Computed values

Q: What does r²SCAN give for FeRu3Al2 in P-3m1, No. 164?
A: The total magnetic moment per atom is 0.0 μB/atom.

Task: estimate the r2SCAN+rVV10 result for SrB2O3(OH)2 in P212121, No. 19 (no spin).
Answer: volume per atom 9 A^3/atom

Q: What does r2SCAN+rVV10 give for clinoenstatite (MgSiO3) in P21/c, No. 14?
A: The heat of formation is -3.1 eV/atom.
In the lab, it shows a formation enthalpy of -1550 kJ/mol (298 K, Kubaschewski's thermochemical tables).

Task: estimate the r2SCAN+rVV10 result for GaZrSbSe5 in C2/m (no spin).
Answer: heat of formation -0.8 eV/atom

Q: What does HSE give for LiLa2Rh4As3 in P-4m2, No. 115?
A: The calculated bandgap is 0.0 eV.

Q: What does r²SCAN give for Sn4Si in P-3, No. 147?
A: The volume per atom is 32 A^3/atom.

Task: estimate the r2SCAN+rVV10 result for Rb2AuBi in Cmcm.
Answer: volume per atom 38 A^3/atom

Q: What does PBEsol+DMFT at 600 K with a fixed double counting give for Mn2MoGe in Fm-3m, No. 225 (double counting: fixed, bands: pbesol, kelvin: 600)?
A: The magnetic-ion character at the poorer band edge in DMFT, set to 0 if gapless or if a wide band determines the gap is 0.00 %.

Q: What does r²SCAN give for YMgIr in Pnma, No. 62?
A: The heat of formation is -0.7 eV/atom.

Task: estimate the r2SCAN+rVV10 result for BiCu4O4 in P1, No. 1.
Answer: maximum on-site magnetic moment 0.60 Bohr magnetons, saturation magnetisation μ_0M_s 0.00 T and min(E_non-FM) − EFM -51 meV per magnetic atom

Task: estimate the r²SCAN result for Co3RhSi2 in P21/m, No. 11 (no spin).
Answer: heat of formation -0.4 eV/atom

Q: What does r2SCAN+rVV10 give for FeBSe3 in Pmn21, No. 31?
A: The maximum on-site magnetic moment is 2.80 Bohr magnetons, the saturation magnetisation μ_0M_s is 0.00 T and the min(E_non-FM) − EFM is -173 meV per magnetic atom.

Task: estimate the r2SCAN+U result for Fe20TiO32 in R32.
Answer: density ρ 4.74 g/cm3 and energy relative to competing phases 45 meV atom⁻¹

Q: What does r²SCAN give for CuIn2GeO6 in C2/c, No. 15?
A: The calculated smallest direct gap is 1.51 eV.

Task: estimate the r2SCAN+U result for Sr2LaCoO5 in Pmma, No. 51.
Answer: density ρ 6.02 g/cm3 and energy relative to competing phases 13 meV atom⁻¹

Q: What does r2SCAN+rVV10 give for Ag2Zn3SiAs4 in Pmma, No. 51?
A: The volume per atom is 20 A^3/atom.

Task: estimate the r2SCAN+rVV10 result for LiCuTe in P4/nmm, No. 129.
Answer: calculated smallest direct gap 1.63 eV

Task: estimate the r2SCAN+U result for KCuO2 in Fd-3m, No. 227.
Answer: heat of formation -0.9 eV/atom

Task: estimate the r²SCAN result for GdRuO4 in Pca21, No. 29.
Answer: volume per atom 13 A^3/atom

Task: estimate the r2SCAN+U result for NaTlRhMo2O3(PO4)3 in Pmmn.
Answer: min(E_non-FM) − EFM -81 meV per magnetic atom

Task: estimate the r²SCAN result for ZnAl3O5 in C2/c, No. 15.
Answer: heat of formation -2.9 eV/atom

Task: estimate the r²SCAN result for ReFe4 in Fmmm, No. 69.
Answer: energy relative to competing phases 36 meV atom⁻¹

Task: estimate the r²SCAN result for the (111) face of Sc2FeRh in Fm-3m, No. 225.
Answer: surface energy σ 1.6 J/m2

Q: What does r2SCAN+rVV10 give for V4SiAs4 in P21/m?
A: The heat of formation is -0.5 eV/atom.

Task: estimate the r²SCAN result for Li4NbO5 in P1, No. 1.
Answer: bulk modulus 83 GPa

Q: What does r²SCAN give for CaBi2SiO6 in Cmc21, No. 36?
A: The density ρ is 6.71 g/cm3, the energy relative to competing phases is 14 meV atom⁻¹ and the E_coh is 5.11 eV/atom.

Task: estimate the r²SCAN result for InZrTaN4 in P4122, No. 91.
Answer: calculated bandgap 0.9 eV

Q: What does r2SCAN+rVV10 give for AgBi2GaO5 in P4/nmm, No. 129?
A: The volume per atom is 15 A^3/atom.

Q: What does r²SCAN give for the (201) face of Fe7Al in C2/m, No. 12?
A: The WF is 4.7 eV.

Q: What does GGA-PBEsol give for LiV4TlC42S8 in P3, No. 143?
A: The heat of formation is -0.2 eV/atom.

Task: estimate the r²SCAN result for In2WN4 in I-42d, No. 122.
Answer: volume per atom 15 A^3/atom

Q: What does r2SCAN+U give for Mn3Si2O10 in Pnnm, No. 58?
A: The shear modulus G is 163 GPa and the Young's modulus is 409 GPa.